Computed values

Crystal	Space group	Case	Theory	Remark	Result	measured
tetragonal FeSc5Sb9	P4/n	-	PBE	-	a-axis length 8.964 Å; lattice constant c 8.934 Å	-
tetragonal VTaS5	I4mm	P = 3 GPa	PBE	-	average volume per atom 29.4 Å³ per atom	-
trigonal GaScCu2O4	P-3m1	-	PBE	doubtful	hole conductivity effective mass (directional harmonic mean) 1.249 m0	-
FeCoCu	P3m1	-	PBEsol	-	volumetric mass density 9.129 g/cc; mean nearest-neighbour (NN) spacing 2.443 Å; a-axis length 2.466 Å; lattice constant c 6.161 Å; ⟨d⟩ from the Cu site to its 12 NNs 2.499 Å	-
WMoO4	P-6m2	-3% biaxial strain in the (0001) plane	HSE06@PBE	-	theoretical band gap E_g 2.02 eV	-
orthorhombic In2Co2Ba4O9	Fmmm	-	PBE+U	-	magnetic moment 0.00 μB/atom	-
γ-titanium monoaluminide	P4/mmm	P = 6 GPa	PBEsol	-	softest optical mode frequency at q = 0 (negative if unstable) 289.2 1/cm	-
Mg2STe	P3m1	+2% biaxial strain in the (11-20) plane	PBEsol	-	lattice strain Δd/d_0 of the (11-20) planes -1.909 %	-
orthorhombic ordered W0.5Mo0.5O3	Pmm2	under biaxial strain of +2% in the (010) plane, other dimensions fixed	mBJ	-	theoretical band gap E_g 0.94 eV	-
CoNiSn2	Pmm2	+1.2% uniaxial strain along [100]	MACE-MPA-0 (machine-learned potential)	doubtful: it relaxed to a cell whose proportions differ from the given one's by over 8%	E_strained − E_unstrained 0.162 meV atom⁻¹; uniaxial stress (+ tensile, − compressive) 0.263 GPa	-
tetragonal CdF2 (cadmium difluoride)	P42/mnm	-	PBE	without LO-TO splitting	highest optical phonon frequency at Γ 428 1/cm	CdF2 (Fm-3m): highest zone-centre phonon 315 cm⁻¹ (300 K, Raman scattering)
triclinic Co7MnO12	P-1	-	PBE+U	-	magnetic moment 0.10 μB/atom	-
cubic HfO2 (hafnium(IV) oxide)	Pa-3	-	r²SCAN	-	theoretical minimum vertical band gap 4.952 eV	HfO2 (monoclinic, P21/c): smallest direct gap 5.61 eV (powder, 300 K, diffuse reflectance)
TlGaSTe	Fmmm	-	r²SCAN	-	theoretical band gap E_g 0.00 eV	-
cubic Co (cobalt metal)	Fm-3m	-	PBEsol	-	c12 191.1 GPa; c44 165.8 GPa; maximum local spin moment 1.731 μB; polycrystalline Poisson's ratio ν (Hill average) 0.287; longitudinal wave speed c_L in a polycrystal 6.508 km/s; polycrystalline transverse sound velocity 3.558 km/s	C12 160 GPa (298 K), C44 92 GPa (298 K), Poisson's ratio 0.337 (β (fcc), 298 K); Co (P63/mmc): longitudinal speed of sound 5.73 km/s (polycrystal), transverse speed of sound 3000 m/s, or 3 km/s; Co (cubic close-packed (fcc), nanocrystalline, Fm-3m): ordered moment 1.8 μB (film, 21.6 nm, for Co, 300 K, SQUID magnetometry)
orthorhombic HgCdPBr	Pmm2	P = 6 GPa	SevenNet-l3i5 (machine-learned potential)	doubtful: it relaxed to a cell whose proportions differ from the given one's by over 8%	average volume per atom 27.0 Å³ per atom	-
WS2	P63/mmc	+1.5% uniaxial strain along [1-100]	LDA	-	hole conductivity effective mass (directional harmonic mean) 0.612 m0; E_strained − E_unstrained 2.767 meV atom⁻¹; uniaxial stress (+ tensile, − compressive) 3.612 GPa	WS2 (single layer, P63/mmc): hole mass 0.4 m_e (monolayer, film, 110 K, ARPES)
tetragonal ordered Mg0.2Hg0.8S	I-4	+3% uniaxial strain parallel to [110]	r²SCAN	-	lattice constant c 5.766 Å; volumetric mass density 6.427 g/cc; mean nearest-neighbour (NN) spacing 2.512 Å; min. S–1NN distance 2.451 Å; longest S bond length in the first coordination shell 2.583 Å; mean lateral strain ε_lat -1.203 %	-
trigonal CdPbSe2	P3m1	-	GLLB-SC	doubtful	hole conductivity effective mass (directional harmonic mean) 0.637 m0	-
tetragonal BiCuAu	P4/nmm	-	PET-OMat-S (machine-learned potential)	doubtful: it relaxed to a cell whose proportions differ from the given one's by over 8%	softest optical mode frequency at q = 0 (negative if unstable) 52.00 1/cm	-
B1 tantalum(IV) carbide	-	-	PET-OMat-S (machine-learned potential)	without LO-TO splitting	highest optical phonon frequency at Γ 518 1/cm	-
HfSn2S5Se	P3m1	-	r2SCAN+D3(BJ)	-	volumetric mass density 5.199 g/cc; mean nearest-neighbour (NN) spacing 2.575 Å; a-axis length 3.672 Å; lattice constant c 17.92 Å; ⟨d⟩ from the Hf site to its 6 NNs 2.546 Å	-
Ga6Se5S	-	freestanding sheet	r²SCAN	doubtful	hole conductivity effective mass (directional harmonic mean) 3.319 m0	-
B2 NiBe	-	-1.6% biaxial strain parallel to (001)	PET-MAD-S 1.6 (machine-learned potential)	-	average volume per atom 8.5 Å³ per atom	-